Computed values

With r2SCAN, we obtain for ordered Ba2In1.5Ga1.5Si in Imm2, #44 a mass density of 5.218 g/cc, a ⟨dNN⟩ of 2.924 Å, a unit cell dimension a of 4.513 Å, a lattice parameter b of 20.72 Å, a c lattice constant of 7.889 Å and an avg. distance from Ga to its 3 NNs of 2.592 Å.
Calculations on IrSbP in P21/c, #14 (-1.5% equibiaxial strain in (001)) with PBEsol (remark: doubtful) yield an average high-frequency dielectric constant of 18.78 and an orientationally averaged refractive index in the long-wavelength limit of 4.334.
With SevenNet-l3i5 (machine-learned potential), we obtain for Ba2CoIr3Cu2 in Pm, #6 a mean atomic volume of 22 Å3/atom.
With PBEsol, we obtain for NaScBi2O6 in R3, #146 an average electron effective mass of 0.50 m₀.
With PBEsol, we obtain for Cs2YbCl4 in I4/mmm, #139 (remark: without LO-TO splitting) a highest-frequency Γ mode without LO–TO splitting of 248 cm⁻¹.
With MS0, we obtain for AgHg2TlSe2S2 in Cm, #8 an E_form of -0.2 eV/atom.
Calculations on MgHf2Sn in P4/mmm, #123 with SCAN yield a density of states within about 0.2 eV of the Fermi energy of 0.734 states/eV per atom and a mean magnitude of the group velocity on the Fermi surface of 4.576 10⁵ m/s.
Calculations on SrB2C2 in I4/mcm, #140 with PET-OMAD-S (machine-learned potential) yield a mean atomic volume of 12 Å3/atom.
With r2SCAN, we obtain for SrSnHgO2Br2 in Cm, #8 an E_form of -1.6 eV/atom.
Calculations on Zr2RuRh in Fm-3m, #225 with PET-OMat-S (machine-learned potential) yield a longitudinal sound velocity vl (polycrystalline) of 4.938 km s⁻¹, a vt (polycrystal) of 2.083 km s⁻¹ and a Debye temperature from elastic wave velocities of 269.2 K.
Calculations on ZnV2O6 in Amm2, #38 with HSE06+BSE yield a lowest direct exciton binding energy of 1.331 eV and an EX (lowest bright state) of 2.222 eV.
With MS-B86bl, we obtain for LaYPt2 in Amm2, #38 (+0.8% equibiaxial strain in (001)) a density of states within about 0.2 eV of the Fermi energy of 0.657 states/eV per atom, a mean magnitude of the group velocity on the Fermi surface of 4.743 10⁵ m/s, an E_strained − E_unstrained of 1.096 meV/atom and a half-trace of the in-plane stress tensor (compression negative) of 0.962 GPa.
Calculations on ZrRhSb in F-43m with PET-OMAD-S (machine-learned potential) (remark: without LO-TO splitting) yield a highest-frequency Γ mode without LO–TO splitting of 200 cm⁻¹.
Calculations on AuAgS4 in P2/c, #13 with r2SCAN yield an average electron effective mass of 0.30 m₀.
With HSE06, we obtain for CsCd4P2As in P4/mmm, #123 a mean atomic volume of 27 Å3/atom.
Calculations on WC-type NbN (at 7.5 GPa) with r2SCAN yield a density of states within about 0.2 eV of the Fermi energy of 0.091 states/eV per atom, a G_VRH of 239.9 GPa, a Young's modulus (Voigt–Reuss–Hill average) of 589.9 GPa, a single-crystal elastic constant C11 of 645.2 GPa, a single-crystal elastic constant C12 of 241.5 GPa and a single-crystal elastic constant C13 of 162.2 GPa. Experiment gives NbN (hexagonal epsilon, P63/mmc) at ambient pressure a shear modulus of 201 GPa (ceramic, 300 K, ultrasonic measurements). Experiment gives NbN (hexagonal) at ambient pressure a Young's modulus of 480 GPa.